Computed values

r²SCAN+SOC predicts that Pb substituting for Ga in LaGa3 [P63/mmc] (1 in 18) has a density of states within about 0.4 eV of the Fermi level of 0.284 states/eV per atom.
GGA-PBEsol gives the Zr(Th) defect (8-fold site) in Th5Pb3 [P63/mcm] (1/20 substitution) a density of states within about 0.4 eV of the Fermi level of 0.963 states/eV per atom.
r²SCAN gives Ni5SnAs2 [Immm] an energy of formation of -0.24 eV per atom.
vdW-DF3-opt2 predicts that ordered Ta0.0625Nb0.9375 [Cmmm] has a density of states within about 0.4 eV of the Fermi level of 1.439 states/eV per atom.
r²SCAN gives the Ti(Zr) defect in Zr2AuGe2 [P4/mbm] (1/12 substitution) a substitution energy of 0.69 eV.
r²SCAN+D3(BJ) predicts that double perovskite La2ZnIrO6(010) surface (11.5 Å thick layer) has an ionization potential of 4.68 eV.
r²SCAN gives Ga5AlP2As4 [Cm] a density of 4.655 g/cm³, a mean distance to the nearest neighbour of 2.400 Å, a lattice constant a of 17.25 Å, a lattice constant b of 3.957 Å, a lattice constant c of 7.918 Å and a β of the conventional cell of 103.3 °.
optB88-vdW gives the Ni(Co) defect in V2Mn3CoSi2 [R3m] (1/4 substitution) a density of states within about 0.4 eV of the Fermi level of 0.595 states/eV per atom.
GW (G₀W₀@PBEsol) gives AgIn5Se8 [P-42m] a calculated band gap of 0.89 eV. Experiment gives it a band gap of 1.1 eV (polycrystal, UV-vis absorption edge).
GGA-PBEsol gives a thin film exposing the (10-10) face of Hf2Co3Ge (around 9 Å in thickness, indices relative to the ordered structure's axes) a density of states within about 0.2 eV of the Fermi level of 1.020 states/eV per atom.
MVS predicts that ordered In0.2Al0.8As0.6Sb0.4(100) surface [C2] (14.1 Å thick layer) has an ionization potential of 5.45 eV.
HSE gives Lu2O3 [R-3c] a calculated band gap of 5.86 eV. Measurements on Lu2O3 (cubic, Ia-3) find a band gap of 5.8 eV.
LDA (VWN) gives Pd3AuCu(001) surface [C2/c] (4.5 Å thick layer) a calculated band gap of 0.00 eV.
GGA-PBEsol predicts that CePtZn [Pnma] (remark: doubtful) has a net moment of 0.00 μB per atom.
PBEsol0+SOC gives Ge3Si4 [R-3m] a calculated widest gap near the Fermi level of 1.433 eV and a calculated gap between filled and empty levels of 1.433 eV.
PBEsol+DMFT predicts that Fe3Co5 [R-3m] has a largest lasting moment of a d shell in the paramagnet of 2.405 μB and a largest instantaneous moment of a d shell of 2.675 μB.